[LAK] Mg3Ir [#194] (remark: doubtful: it includes the strain energy of another functional's geometry): energy of formation = -0.38 eV per atom
[DFT-r2SCAN] Ba2TiPbO6 [#123]: energy of formation = -2.68 eV per atom
[SevenNet-0 (machine-learned potential)] corundum-type Tl2O3: energy of formation = -0.68 eV per atom [measured: Tl2O3 (Ia-3): formation enthalpy = -395 kJ/mol]
[DFT-PBE] Pb2TiReO6 [#225] (remark: doubtful: it includes the strain energy of another functional's geometry): energy of formation = -1.75 eV per atom
[PBE+U] Ba4CrMo2O12 [#166]: energy of formation = -2.69 eV per atom
[PET-MAD-S 1.6 (machine-learned potential)] Cu4InGe [#187]: energy of formation = 0.13 eV per atom
[SevenNet-l3i5 (machine-learned potential)] ordered Ge0.5Sn0.5O [#99] (remark: doubtful: it includes the strain energy of another functional's geometry): energy of formation = -1.13 eV per atom
[DFT-PBEsol] CuMnVF6 [#102]: energy of formation = -2.18 eV per atom
[DFT-PBEsol] RuAl [#187]: energy of formation = -0.45 eV per atom [measured: RuAl (Pm-3m): formation enthalpy = -124 kJ/mol (give or take 0.017, by direct synthesis calorimetry)]
[DFT-PBEsol] Al3P2As [#156]: energy of formation = -0.53 eV per atom
[DFT (LDA)] ScInO3 [P63/mmc]: energy of formation = -2.84 eV per atom
[DFT-PBE] ferroelectric orthorhombic ZrO2: energy of formation = -3.43 eV per atom [measured: ZrO2 (monoclinic, P21/c): formation enthalpy = -259 kcal/mol (298 K)]
[DFT-PBEsol] ordered PtPdGe0.5Si1.5 [#6]: energy of formation = -0.64 eV per atom
[MACE-MPA-0 (machine-learned potential)] Hf5TiN6 [C2/m]: energy of formation = -1.81 eV per atom
[DFT (LDA)] ordered Al0.5In0.5N [#156] (remark: doubtful: it includes the strain energy of another functional's geometry): energy of formation = -0.67 eV per atom
[DFT (LDA)] InB5N3P3 [#156] (remark: doubtful: it includes the strain energy of another functional's geometry): energy of formation = 0.30 eV per atom
[DFT (LDA)] TlGaTe2 [#140] (remark: doubtful: it includes the strain energy of another functional's geometry): energy of formation = -0.02 eV per atom
[PET-OMat-S (machine-learned potential)] Mn2PtNi5 [#123]: energy of formation = -0.18 eV per atom
[DFT-r2SCAN] TaCo6Ge6 [P6/mmm] (remark: doubtful: it includes the strain energy of another functional's geometry): energy of formation = -0.10 eV per atom
[MACE-MPA-0 (machine-learned potential)] ordered Mg0.5Zn0.5TiO3 [#8]: energy of formation = -2.76 eV per atom
[PBEsol+D3(BJ)] Al2NP [#160] (remark: doubtful: it includes the strain energy of another functional's geometry): energy of formation = -0.66 eV per atom
[DFT (LDA)] SrTiO3 [#194] (remark: doubtful: it includes the strain energy of another functional's geometry): energy of formation = -3.47 eV per atom [measured: SrTiO3 (cubic, Pm-3m): formation enthalpy = -1684 kJ/mol]
[DFT-PBE] CaIn2Se4 [I-42m]: energy of formation = -0.89 eV per atom
[DFT-PBE] In6PAs3Sb2 [#25] (remark: doubtful: it includes the strain energy of another functional's geometry): energy of formation = -0.16 eV per atom